DFT results

formula & symmetry & case & experiment & theory & result \\
\hline
TiPt2 & Immm & - & - & r2SCAN & shear modulus 82 GPa; Young's modulus 220 GPa \\
PrCr2Si2C & P4/mmm & - & - & PBE & shear modulus 114 GPa; Young's modulus 271 GPa \\
BrSb2Se & R-3m, rhombohedral & - & - & r²SCAN+rVV10 & density 5.35 g/cm³; energy above competing phases 53 meV/atom; cohesive energy 2.76 eV/atom \\
Eu3NZn & Pm-3m, cubic & - & - & r2SCAN & shear modulus 24.3 GPa; Young's modulus 62 GPa \\
GeLaZr & I4/mmm, tetragonal & - & - & r2SCAN & volume 26.0 Å³/atom \\
AsRb2Te3 & C2/m, monoclinic & - & - & r²SCAN+rVV10 & formation energy -0.61 eV/atom \\
MgTiNi2Sb2 & I-42d & - & - & r2SCAN & density 6.81 g/cm³; energy above competing phases -66 meV/atom; cohesive energy 4.09 eV/atom \\
NaTe2Y & I41/amd, tetragonal & - & - & HSE06 & calculated least direct gap 1.70 eV \\
Ba4Fe4O11 & Cm, monoclinic & - & - & r2SCAN & largest atomic moment 3.66 μB; magnetisation 0.00 T; lead of parallel spins over the best other order -200 meV per magnetic atom \\
AsI3Zn3 & Pm, monoclinic & - & - & HSE06 & calculated least direct gap 2.44 eV \\
CaCo2O4 & P21/m & - & - & r²SCAN+U & formation energy -1.88 eV/atom \\
AlBMo MAB phase & Cmcm, orthorhombic & - & volume = 11.61 Å³/atom (diffraction) & r2SCAN & volume 11.6 Å³/atom \\
AlCsO2 & Fd-3m, cubic & - & - & HSE06 & magnetic moment 0.00 μB/atom \\
CuLiO4U & Imma, orthorhombic & - & - & r2SCAN & density 6.88 g/cm³; cohesive energy 5.62 eV/atom \\
Be22Mo & Fd-3m, cubic & compare: mixture & - & RPBE & volume in RPBE 8.60 Å³ per atom; formation energy in RPBE -0.049 eV per atom \\
Mn3Bi2Sb & P63/mmc & - & - & r2SCAN & magnetic moment 1.95 μB/atom \\